Computed values

We ran LDA on a neutral sodium vacancy (site 2 of 2) in Na$_{2}$YInI$_{6}$ (No. 146) (supercell of 30 atoms) and found that its calculated widest gap near the Fermi level is 2.014 eV and its calculated gap between filled and empty levels is 0.000 eV.
When Ga substituting for Ge in orthorhombic MgGeN2 (Pna21) (1 in 8) is calculated with HSEsol, the calculated widest gap near the Fermi level is 3.253 eV, the calculated gap between filled and empty levels is 0.699 eV, the net spin moment of the cell is 1 μB and the largest spin moment on one atom is 0.432 μB. In experiments on MgGeN2 (Pna21), the band gap is 4.28 eV (film, optical transmittance).
We ran DSH on cubic barium stannate and found that its calculated widest gap near the Fermi level is 3.755 eV and its calculated gap between filled and empty levels is 3.755 eV. In the lab, BaSnO3 (Pm-3m) shows a band gap of 3.1 eV (perovskite).
When sodium hexafluorovanadate(III) (No. 14) is calculated with r²SCAN+D3(BJ), the calculated widest gap near the Fermi level is 4.091 eV and the calculated gap between filled and empty levels is 1.150 eV.